First-principles data

When Au$_{3}$CuIn$_{2}$Sn$_{3}$ [No. 156] is calculated with PET-OMat-S (machine-learned potential), the formation energy from the elements is -0.14 eV/atom.

We ran SevenNet-0+D3(BJ) (machine-learned potential) on Ba2In2O5 [Ima2] (+1% uniaxial strain along [010]) and found that its atomic volume is 17.4 Å³ per atom. In experiments on unstrained Ba2In2O5 (Ima2), the volume is 16.97 Å³/atom (diffraction).

We ran vdW-DF3-opt1 on Pb$_{2}$Se$_{3}$ [No. 166] (on the lattice of Sn2Se3) and found that its DOS within ~0.2 eV of E$_{F}$ is 0.495 states/eV per atom.

When Rb2Li4UO6 [P-3m1] is calculated with MN12-SX, the calculated band-gap energy is 4.28 eV.

When AlMoRu [No. 187] is calculated with OFR2, the formation energy from the elements is -0.13 eV/atom.

We ran PET-OMat-S (machine-learned potential) on SbVZr$_{2}$ [No. 123] and found that its elastic stiffness c44 is 24.40 GPa, its VRH Poisson's ratio is 0.343, its polycrystalline longitudinal elastic wave velocity v$_{l}$ is 4.707 km/s, its polycrystalline transverse sound velocity is 2.301 km/s and its Debye temperature from elastic wave velocities is 282.3 K.

When CrIr$_{3}$ [No. 221] (-0.75% uniaxial strain along [111]) is calculated with r²SCAN, the DOS within ~0.2 eV of E$_{F}$ is 0.660 states/eV per atom, the average electron speed at the Fermi level is 6.136 10⁵ m/s, the spin polarization ratio near the Fermi energy is 41.14 %, the largest atomic spin magnetic moment is 2.368 μ_B, the strain energy is 1.545 meV atom⁻¹ and the σ (uniaxial, tension positive) is -4.842 GPa.

We ran PBEsol on NiRu6Al [P4/mmm] and found that its lowest optical phonon frequency at Γ (imaginary shown as negative) is 82.68 1/cm.